Computed values

With rVV10, we obtain for MgCd2Pb3O6 in Imm2, orthorhombic a ΔH_f of -1.27 eV/atom.

With PBEsol, we obtain for PtNiCu2 in Cm, monoclinic a ΔH_f of -0.05 eV/atom.

With MACE-MPA-0 (machine-learned potential), we obtain for ordered VSn0.75Ge0.25H in P-6m2, hexagonal (remark: doubtful: it relaxed to a cell whose proportions differ from the given one's by over 8%) a ΔH_f of -0.07 eV/atom.

With AM05, we obtain for WAlN2 in P3m1, trigonal (remark: doubtful: it includes the strain energy of another functional's geometry) a ΔH_f of -0.76 eV/atom.

Calculations on MgTiO3 in C2/m, monoclinic with MACE-MPA-0 (machine-learned potential) yield a ΔH_f of -3.06 eV/atom. When MgTiO3 (R-3) is measured, the formation enthalpy is -1570 kJ/mol (298 K, Kubaschewski's thermochemical tables).

Calculations on C40 CrSi2 in P6_222, hexagonal with r2SCAN yield a ΔH_f of -0.24 eV/atom. Experimentally, it has a formation enthalpy of -77.4 kJ/mol (298.15 K).

With LDA, we obtain for ordered Mg0.5Zn0.5S0.5Se0.5 in P3m1, trigonal a ΔH_f of -0.99 eV/atom.

With PBEsol, we obtain for SnGe4Si in P3m1 a ΔH_f of 0.06 eV/atom.

Calculations on alpha-MoSi2 with r2SCAN (remark: doubtful: it includes the strain energy of another functional's geometry) yield a ΔH_f of -0.46 eV/atom. In the lab, MoSi2 (I4/mmm) shows a formation enthalpy of -131 kJ/mol (298 K, thermochemical tables).

With RPBE, we obtain for corundum-type Ti2O3 in R-3c, rhombohedral (remark: doubtful: it includes the strain energy of another functional's geometry) a ΔH_f of -2.70 eV/atom. Experiment gives it a formation enthalpy of -1520 kJ/mol (α, 298 K).

With PBE, we obtain for IrCuAl2 in P4/mmm, tetragonal (remark: doubtful: it includes the strain energy of another functional's geometry) a ΔH_f of -0.55 eV/atom.

With PET-OMAD-S (machine-learned potential), we obtain for ordered Zr0.5Ti0.5Si2 in F222, orthorhombic a ΔH_f of -0.63 eV/atom.

With PBE, we obtain for SrMgO4 in P21/c (remark: doubtful: it includes the strain energy of another functional's geometry) a ΔH_f of -1.71 eV/atom.

Calculations on a sheet of Bi2TeSSe with PET-OMat-S (machine-learned potential) yield a ΔH_f of -0.29 eV/atom.

With r2SCAN, we obtain for ordered Sc0.6In0.4N in Immm, orthorhombic (remark: doubtful: it includes the strain energy of another functional's geometry) a ΔH_f of -1.27 eV/atom.

With PBE+D3(BJ), we obtain for a two-dimensional (2D) nanosheet of InS in P6_3/mmc, hexagonal (1-layer-thick film) a ΔH_f of -0.53 eV/atom.

Calculations on AuCu in P-6m2, hexagonal with r2SCAN yield a ΔH_f of 0.04 eV/atom. In the lab, AuCu (P4/mmm) shows a formation enthalpy of -18 kJ/mol (at 320 K, by liquid tin solution calorimetry).

Calculations on ordered PdGe0.5Si0.5 in Pmn2_1, orthorhombic with PET-MAD-S 1.6 (machine-learned potential) yield a ΔH_f of -0.45 eV/atom.

With MACE-MPA-0 (machine-learned potential), we obtain for ordered W0.5Mo0.5Te2 in Pmn2_1, orthorhombic (remark: doubtful: it includes the strain energy of another functional's geometry) a ΔH_f of -0.18 eV/atom.

Calculations on SnZn3Hf4O12 in Im-3, cubic with SevenNet-l3i5 (machine-learned potential) yield a ΔH_f of -2.57 eV/atom.

With SevenNet-l3i5 (machine-learned potential), we obtain for ZrSiC2 in R3m, rhombohedral a ΔH_f of 0.08 eV/atom.

Calculations on PtMo3Te8 in Pmm2, orthorhombic with rVV10 yield a ΔH_f of -0.10 eV/atom.

Calculations on GaAlPN in I212121 with PET-OMat-S (machine-learned potential) yield a ΔH_f of -0.60 eV/atom.

With PW91, we obtain for MoSiC2 in P3m1, trigonal (remark: doubtful: it includes the strain energy of another functional's geometry) a ΔH_f of 0.24 eV/atom.

Calculations on Sn4Si3Ge in Cm with PET-OMat-S (machine-learned potential) yield a ΔH_f of 0.12 eV/atom.

Calculations on ordered Sn1.5Ge1.5N4 in P-6, hexagonal with SevenNet-l3i5 (machine-learned potential) yield a ΔH_f of 0.12 eV/atom.

With PBEsol, we obtain for KLuS2 in R-3m, rhombohedral (remark: doubtful: it includes the strain energy of another functional's geometry) a ΔH_f of -1.95 eV/atom.

Calculations on FePtPdNi in Pmmm, orthorhombic with PBEsol yield a ΔH_f of -0.13 eV/atom.

Calculations on ReSTe in F-43m, cubic with PBEsol yield a ΔH_f of -0.42 eV/atom.

With MACE-MPA-0+D3(BJ) (machine-learned potential), we obtain for a two-dimensional (2D) nanosheet of WSeS in C2/m, monoclinic (1-layer-thick film) a ΔH_f of -0.66 eV/atom.

With LDA, we obtain for InBi in P4/nmm, tetragonal (remark: doubtful: it includes the strain energy of another functional's geometry) a ΔH_f of 0.03 eV/atom.

With PW91, we obtain for BaCuCoAs2 in I-4m2, tetragonal (remark: doubtful: it includes the strain energy of another functional's geometry) a ΔH_f of -0.51 eV/atom.